Compound; Symmetry; System; Method; Remark; Result; experimental value
CsK₃Au₂As₂; Pm; -; DFT (PBEsol); without LO-TO splitting; highest optical phonon frequency at Γ 212 cm⁻¹; -
α-tungsten diphosphide; -; +3% (100) biaxial strain; r2SCAN meta-GGA; -; lowest optical phonon frequency at Γ (imaginary shown as negative) 118.4 cm⁻¹; -
lanthanum yttrium sulfide; Cmcm; -; DFT (PBEsol); doubtful; "mean high-frequency relative permittivity 7.564; n∞ (orientational average) 2.750"; -
InAu₂Sb; R-3m; [1-100] axis strained uniaxially by +0.8%; HSE06 hybrid DFT; without LO-TO splitting; highest optical phonon frequency at Γ 117 cm⁻¹; -
TiCrN; P4/nmm; -; r2SCAN meta-GGA; -; formation energy -1.2 eV/atom; -
ordered AlP₀.₈As₀.₂; Imm2; under an applied pressure of 8 GPa; r2SCAN meta-GGA; -; "lowest optical phonon frequency at Γ (imaginary shown as negative) 89.48 cm⁻¹; average lattice thermal conductivity at 300 K 47.80 W m-1 K-1; orientation-averaged phonon thermal conductivity at 300 K for isotopically pure material 47.80 W m-1 K-1"; -
C54-titanium disilicide; -; -; DFT (PBEsol); -; electrical resistivity at 300 K 11 μΩ cm; resistivity 17 μΩ cm (silicide on bulk Si)
CsKTe; P4/nmm; -; DFT (PBEsol); -; atomic volume 45 A^3/atom; -
Lu2Sc2InN5; R3m; -; DFT (PBEsol); doubtful; "mean high-frequency relative permittivity 10.99; average lattice thermal conductivity at 300 K 9.817 W m-1 K-1; basal-plane (⊥ c) lattice thermal conductivity at T = 300 K 12.04 W m-1 K-1; c-axis lattice thermal conductivity at 300 K 5.377 W m-1 K-1; orientation-averaged phonon thermal conductivity at 300 K for isotopically pure material 9.824 W m-1 K-1; n∞ (orientational average) 3.316"; -
Mg2PtRhCu4; I4/mmm; -; r2SCAN meta-GGA; -; atomic volume 13 A^3/atom; -
HgZnSeTe; P3m1; -; DFT (PBEsol); -; "lattice constant a 4.285 Å; c 21.31 Å; calculated density 6.947 g/cm^3; average nearest-neighbor distance ⟨dNN⟩ 2.579 Å"; -
BeZn₃SeTe₃; R3m; -; PBEsol+D3(BJ); doubtful: it includes the strain energy of another functional's geometry; formation energy -0.3 eV/atom; -
LaYTl2Te2S2; P2/m; -; PET-MAD-S 1.6 (machine-learned potential); -; K0 32 GPa; -
wurtzite boron arsenide; P6₃mc; -; HSE06 hybrid DFT; -; theoretical band gap 1.8 eV; BAs (cubic (zinc blende), F-43m): band gap 1.82 eV (single crystal, 300 K, UV-visible absorption)
chalcopyrite copper indium telluride; -; -; DFT (PBEsol); -; formation energy -0.2 eV/atom; formation enthalpy -107.1 kJ/mol
Ru2Ni; I4/mmm; -; DFT (PBEsol); without LO-TO splitting; highest optical phonon frequency at Γ 256 cm⁻¹; -
LaTiAu₂Zn; I-4m2; -; r2SCAN meta-GGA; -; near-Fermi-level density of states (DOS, window half-width ≈ 0.2 eV) 0.940 states/eV per atom; -
CaRhCoP₂; I-4m2; -; MS-PBEl; -; formation energy -0.8 eV/atom; -
Al₃GaGeSb₂Te; Cm; -; DFT (PBEsol); doubtful; static relative permittivity 15; -
Zn₄As₂IBr; I-4; -0.8% (100) biaxial strain; DD-r2SCANH; -; theoretical minimum vertical band gap 2.583 eV; -
LuSb₂O₄Cl; P4/mmm; +2.4% biaxial strain in (100), no Poisson relaxation; DFT (PBEsol); without LO-TO splitting; highest optical phonon frequency at Γ 540 cm⁻¹; -
Si₄C₃Ge; I-42m; under an applied pressure of 7.5 GPa; DFT (PBEsol); -; atomic volume 12 A^3/atom; -
In₄NP₂As; Cm; -; r2SCAN+D4; doubtful: it includes the strain energy of another functional's geometry; formation energy -0.2 eV/atom; -
C11b Ti₂Pd; -; [100] axis strained uniaxially by -2.25%; DFT (PBEsol); without LO-TO splitting; highest optical phonon frequency at Γ 318 cm⁻¹; -